First-principles data

r2SCAN+D3(BJ)+SOC predicts that pyrite-type platinum pernitride (+1.6% biaxial strain in the (001) plane) has a volume of 9.5 Å^3/atom.
SOGGA predicts that Fe2Pd3Pt2Ni in Amm2, No. 38 (-4.5% uniaxial strain along [010]) has a volume of 13.1 Å^3/atom.
PBEsol gives sodium bismuth sulfide in R3m, No. 160 a volume of 23.9 Å^3/atom.
In the lab, unstrained C6H14N4O6 (P21/c) shows a volume of 9.46 Å³/atom (300 K, diffraction). HSE06+D3 gives C6H14N4O6 in P2_1/c, No. 14 (+1.5% biaxial strain in the (100) plane) a volume of 8.7 Å^3/atom.
PBEsol predicts that SrAuAl2Ge in I4mm, No. 107 (at 1 GPa) has a volume of 20.3 Å^3/atom.
Measurements on USn3 (Pm-3m) find a volume of 24.38 Å³/atom (diffraction). MACE-MPA-0 (machine-learned potential) predicts that USn3 in P4/mmm, No. 123 has a volume of 25.2 Å^3/atom.
r²SCAN predicts that YTaN2O in Pmc2_1, No. 26 (at 20 GPa) has a volume of 11.5 Å^3/atom.
r²SCAN predicts that TiNbNi2Al4 in Pmm2 has a volume of 14.3 Å^3/atom.
r2SCAN-L predicts that germanium diselenide in P4_12_12, No. 92 has a volume of 27.9 Å^3/atom.
PET-MAD-S 1.6 (machine-learned potential) gives AuZn2Pd in P4/mmm, No. 123 (remark: doubtful: it relaxed to a cell whose proportions differ from the given one's by over 8%) a volume of 14.8 Å^3/atom.
r²SCAN predicts that Ba2GeO2S2 in P21/m has a volume of 22.5 Å^3/atom.
In the lab, ZrSiO4 (I41/amd) shows a volume of 10.97 Å³/atom (diffraction). SevenNet-0 (machine-learned potential) gives ZrSiO4 in Pmmm a volume of 10.8 Å^3/atom.
PBEsol predicts that FePbTeO6 in P312, No. 149 has a volume of 13.3 Å^3/atom.
r2SCAN+SOC predicts that Sc4CP2 in I4/mmm, No. 139 has a volume of 17.8 Å^3/atom.
Experiment gives SrPbF6 (P42/mmc) a volume of 15.20 Å³/atom (diffraction). PET-MAD-S 1.6+D3(BJ) (machine-learned potential) gives SrPbF6 in R-3 a volume of 13.4 Å^3/atom.
rVV10 predicts that Si2H2Cl4 in P2_1/c, No. 14 has a volume of 22.3 Å^3/atom.
HSE06 gives Mg2TlSbN4 in Pmn2_1, No. 31 a volume of 14.2 Å^3/atom.
PET-OMat-S (machine-learned potential) gives Au3Hg2In3Se8 in P-4, No. 81 a volume of 29.2 Å^3/atom.
PBEsol gives Cs6TeSO8F2 in F-43m, No. 216 a volume of 24.2 Å^3/atom.
rev-vdW-DF2 gives WSn3S4Se4 in Pm, No. 6 a volume of 24.3 Å^3/atom.
BEEF-vdW predicts that TaW2Co in Fm-3m, No. 225 (remark: not the ground state) has a volume of 15.5 Å^3/atom.
PBEsol gives AuGaO2 in P6_3/mmc, No. 194 a volume of 12.0 Å^3/atom.
As measured, unstrained Fe3Ga (Pm-3m) has a volume of 12.67 Å³/atom (diffraction). LDA gives L12 Fe3Ga (+1.5% uniaxial strain along [111]) a volume of 11.3 Å^3/atom.
PBEsol predicts that LaRu2FeO6 in R3, No. 146 (+2.4% biaxial strain in the (0001) plane) (remark: doubtful) has a volume of 11.4 Å^3/atom.